{"formula": "ScHf3Ge4Sb4", "sg": "P-1, #2", "xc": "PET-OMat-S (machine-learned potential)", "formation energy [eV/atom]": -0.5}
{"formula": "CuCoRhTa", "sg": "F-43m, #216", "xc": "r2SCAN-L", "volume [Å³/atom]": 13}
{"formula": "TaMo3Se8", "sg": "P-6m2", "xc": "rev-vdW-DF2", "density of states within about 0.4 eV of the Fermi level [states/eV per atom]": 0.223}
{"formula": "Al2Cr5CN2", "sg": "R-3m, #166", "case": "lattice parameters set to Ti5Al2CN2 values", "xc": "DFT (PBEsol)", "magnetic moment [μB/atom]": 0.7}
{"formula": "InScS3", "sg": "P2/m, #10", "xc": "DFT (PBEsol)", "calculated smallest direct gap [eV]": 0.580}
{"formula": "AlAg2NaCl6", "sg": "R3, #146", "xc": "DFT (PBEsol)", "remark": "without LO-TO splitting", "highest zone-center phonon [cm-1]": 339}
{"formula": "SnMgLi2S4", "sg": "I-4, #82", "xc": "TASK", "calculated band gap [eV]": 3.9}
{"formula": "AlGaCo2Ir2Hf2", "sg": "P-4m2, #115", "xc": "DFT (PBEsol)", "volume [Å³/atom]": 14}
{"formula": "BaSBr", "sg": "C2/m, #12", "xc": "GLLB-SC", "hole mass (harmonic mean over directions) [m_e]": 2.858}
{"formula": "In4AuPdLa12", "sg": "P-62m, #189", "case": "(0001)-plane biaxial strain: -2.25%", "xc": "hybrid DFT (HSE06)", "density of states within about 0.4 eV of the Fermi level [states/eV per atom]": 0.993, "mean in-plane stress, positive in tension [GPa]": -1.164}
{"formula": "Zr3NbCN3", "sg": "P4/mmm", "xc": "hybrid DFT (HSE06)", "calculated band gap [eV]": 0.0}
{"formula": "YLaCs2O4", "sg": "P2/m, #10", "xc": "DFT (r2SCAN)", "volume [Å³/atom]": 20}
{"formula": "TlBiS2", "sg": "R3m", "xc": "DFT (PBEsol)", "hole mass (harmonic mean over directions) [m_e]": 0.246, "shear modulus (Hill average) [GPa]": 18.98, "Young's modulus (Hill average) [GPa]": 49.62, "elastic constant C11 [GPa]": 70.48, "elastic constant C12 [GPa]": 29.94}
{"formula": "NbCsCl3", "sg": "P63/mmc, #194", "xc": "DFT (r2SCAN)", "remark": "doubtful: the cells may be in different spin or electronic states, so their differences needn't come from the stated change", "density [g/cm³]": 3.972, "mean distance to the nearest neighbour [Å]": 2.768, "lattice constant a [Å]": 7.771, "lattice constant c [Å]": 5.310}
{"formula": "AgSr2LiP2", "sg": "P-6m2, #187", "case": "lattice parameters set to LiBa2AgP2 values", "xc": "SOGGA11", "shear modulus (Hill average) [GPa]": 24.32, "Young's modulus (Hill average) [GPa]": 56.95, "elastic constant C11 [GPa]": 77.33, "elastic constant C12 [GPa]": 23.65, "elastic constant C13 [GPa]": 5.50, "elastic constant C33 [GPa]": 48.28}
{"formula": "BiAg4Au5", "sg": "P3m1, #156", "xc": "DFT (LDA)", "remark": "doubtful: it includes the strain energy of another functional's geometry", "formation energy [eV/atom]": 0.3}
{"formula": "SnCl2F", "sg": "I4/mmm", "case": "at 4 GPa", "xc": "DFT (PBEsol)", "electron effective mass [m_e]": 0.23}
{"formula": "SiSb3", "sg": "R-3m, #166", "xc": "DFT (PBEsol)", "calculated band gap [eV]": 0.0}
{"formula": "Pd5Mn", "sg": "Amm2, #38", "xc": "PET-OMat-S (machine-learned potential)", "bulk modulus [GPa]": 137}
{"formula": "MnNb2Zr", "sg": "P4/mmm, #123", "xc": "WC", "calculated band gap [eV]": 0.0}
{"formula": "HfSb", "sg": "R3m", "xc": "PET-OMat-S (machine-learned potential)", "energy relative to the P63/mmc structure [meV/atom]": 35.31}
{"formula": "ScInTe2", "sg": "P-3m1", "xc": "WC", "elastic Debye temperature [K]": 197.7}
{"formula": "pyrite-type silica", "sg": "Pa-3, #205", "experiment": "SiO2 (P3221): volume = 12.56 Å³/atom (298 K, diffraction)", "xc": "SevenNet-l3i5+D3(BJ) (machine-learned potential)", "volume [Å³/atom]": 7}
{"formula": "NbTa3N4", "sg": "Imm2, #44", "case": "(010)-plane biaxial strain: -0.5%", "xc": "DFT (r2SCAN)", "density of states within about 0.2 eV of the Fermi level [states/eV per atom]": 0.032, "energy relative to the unstrained cell [meV/atom]": 1.493, "mean in-plane stress, positive in tension [GPa]": -4.166}